DFT results

Sr2InSbN4 [C2/m], (100) surface, 5.8 Å film by GGA-PBE (remark: doubtful) -> E_vac − EF 2.07 eV
rhombohedral PbTiBr6 [R3, no. 146], nanosheet, layer count 1 by LDA -> E_vac − E_VBM 6.78 eV
WMoN2 [P-3m1] by GGA-PBEsol -> volume per atom 9.9 Å^3/atom
WRu3O8 [Pmmm], neutral O vacancy (site 2 of 4), 24-atom cell by GGA-PBEsol (remark: doubtful: the cells may differ in a second way, such as a distortion that only some of them made, so their differences needn't come from the stated change) -> DOS within ~0.4 eV of EF 0.729 states/eV per atom
(001) rock salt magnesium oxide surface, slab thickness = 12.6 Å by vdW-DF-cx -> E_vac − E_VBM 5.04 eV [measured: MgO (Fm-3m): ionisation energy 6.7 eV (MIES)]
rhombohedral Li2TaNbO6 [R-3, no. 148], W on the Nb site, site fraction 1/4 by revTPSS -> theoretical width of the largest electronic gap close to EF 2.599 eV, theoretical energy gap between occupied and unoccupied states 0.000 eV
monoclinic In4TeSeS2 [Pm, no. 6] by r²SCAN+D3(BJ) -> me* 0.16 m0
(010) orthorhombic CdHg2Zn2Te5 surface [Imm2, no. 44], slab thickness = 6.7 Å by r²SCAN -> mean distance to the closest neighbouring atom 2.706 Å, film thickness measured between the outermost atomic centers 5.025 Å, shortest interatomic distance d_min 2.605 Å
orthorhombic Ag11CuSn4 [Fmm2, no. 42] by LDA -> DOS within ~0.4 eV of EF 0.274 states/eV per atom
monoclinic silica (SiO2) [Cc, no. 9], (010) slab, slab thickness = 4.4 Å by GGA-PBEsol -> theoretical Eg 5.44 eV [measured: SiO2 (P3221): optical gap 8.5 eV (the onset of absorption, not the exciton's peak, at 80 K, by optical absorption, on a single crystal)]
GeH [P-3m1] by MS2 -> theoretical Eg^dir 1.476 eV
tetragonal TiAl2 [I4_1/amd, no. 141], Fe on the Al site (next to 6 Al and 6 Ti), site fraction 1/16 by GGA-PBEsol -> DOS within ~0.4 eV of EF 0.515 states/eV per atom